Simulation summary

Formula & Symmetry & Case & Functional & Remark & Result & observed \\
\hline
rhombohedral ordered AlSb$_{0.5}$As$_{0.5}$ & R3m, #160 & -0.8% biaxial strain in the (0001) plane & DFT (PBE) & - & lattice parameter along the a axis 4.197 Å; cell parameter along the c axis 20.85 Å; ρ 3.926 g/cc; average nearest-neighbor distance 2.535 Å; shortest Al nearest-neighbour distance 2.487 Å; longest Al bond length in the first coordination shell 2.688 Å & - \\
In3Sn & Pmmn & - & MACE-MPA-0 (machine-learned potential) & - & formation energy from the elements 0.02 eV per atom & - \\
tetragonal Zr$_2$AgCuSi$_4$ & P-4m2, #115 & - & DFT (PBE) & - & mean density of states in a window of roughly ±0.2 eV centred on E$_F$ 0.397 states/eV per atom & - \\
hexagonal PbSrHf$_2$O$_6$ & P-6m2, #187 & on the lattice of PbSrPt2O6 & DFT (PBEsol) & doubtful & reciprocal of the direction-averaged inverse hole effective mass 1.230 m_0 & - \\
orthorhombic HfSi$_3$C$_2$Ge$_2$ & Pmm2, #25 & - & DFT (PBEsol) & - & mean density of states in a window of roughly ±0.2 eV centred on E$_F$ 0.330 states/eV per atom & - \\
Ga4TeSeS2 & - & nanosheet & DFT (PBEsol) & doubtful & valence band maximum below the vacuum level 5.42 eV & - \\
rhombohedral Al$_2$NP & R3m, #160 & +1% biaxial strain in the (0001) plane & PBE+D3(BJ) & - & theoretical energy gap 0.00 eV & - \\
cubic Ag$_2$O & Fm-3m, #225 & - & DFT (PBEsol) & - & second-order elastic constant C$_{11}$ 142.9 GPa; second-order elastic constant C$_{12}$ 86.24 GPa; second-order elastic constant C$_{44}$ -4.54 GPa & - \\
NaLi6BiO6 & R-3m & - & DFT (PBE) & - & lowest ω$_{opt}$(Γ) (< 0 if imaginary) -93.13 cm-1; mean clamped-ion dielectric constant 3.872; polarization-averaged long-wavelength refractive index 1.968 & - \\
monoclinic In$_5$AlN$_4$P$_2$ & Cm, #8 & - & DFT (PBE) & doubtful: the result may have an error that comes from the set-up or the analysis & avg. 1NN shell distance (In site) 2.282 Å & - \\
tetragonal LuNi$_4$P$_2$ & P4$_2$/mnm, #136 & - & DFT-LDA & doubtful: it includes the strain energy of another functional's geometry & formation energy from the elements -0.93 eV per atom & - \\
orthorhombic LiCo$_2$O$_4$ & Imma, #74 & - & HSE03 & not the ground state & maximum spin magnetic moment on a single atom 2.983 Bohr magnetons & - \\
hexagonal Cs$_3$Sb & P6$_3$/mmc, #194 & - & HSE06@PBE & - & theoretical energy gap 0.57 eV & Cs3Sb (alloy, Fd-3m): band gap 1.6 eV (300 K) \\
L1₁-ordered PtCu & - & +0.5% biaxial strain in the (0001) plane & DFT-LDA & doubtful & mean density of states in a window of roughly ±0.2 eV centred on E$_F$ 0.416 states/eV per atom & - \\
h-BN & P63/mmc & at 1.5 GPa & LDA (VWN) & doubtful & reciprocal of the direction-averaged inverse hole effective mass 0.880 m_0 & - \\
tetragonal ZrWTe$_8$ & P422, #89 & - & PET-MAD-S 1.6 (machine-learned potential) & - & bulk modulus K 29 GPa & - \\
InTe & - & sheet & DFT (PBE) & - & lowest ω$_{opt}$(Γ) (< 0 if imaginary) 28.92 cm-1 & - \\
rhombohedral Cu$_2$NiAg & R3m, #160 & - & DFT (PBEsol) & - & cell volume per atom 12.5 Å3/atom & - \\
rhombohedral Bi$_3$SbTe$_6$ & R3m, #160 & - & PBE+D3(BJ) & - & cell volume per atom 33.1 Å3/atom & - \\
tetragonal RuPdGeSi & P4mm, #99 & - & DFT (PBE) & - & formation energy from the elements -0.32 eV per atom & - \\
cubic TiMo & Pm-3m, #221 & - & DFT (r2SCAN) & - & cell volume per atom 15.7 Å3/atom & - \\
rhombohedral Tl$_8$C$_4$Te$_2$SeS & R3m, #160 & +1% biaxial strain in the (11-20) plane & hybrid DFT (HSE06) & - & theoretical min. direct gap 0.187 eV & - \\
Be4MnZn & F-43m & - & DFT (PBEsol) & - & mean density of states in a window of roughly ±0.2 eV centred on E$_F$ 0.313 states/eV per atom; spin polarization ratio near the Fermi energy -63.38 %; maximum spin magnetic moment on a single atom 2.472 Bohr magnetons & - \\
tetragonal PbYGaO$_4$ & I4mm, #107 & - & MACE-MPA-0+D3(BJ) (machine-learned potential) & without LO-TO splitting & maximum zone-center phonon frequency (no LO-TO splitting) 624 cm-1 & - \\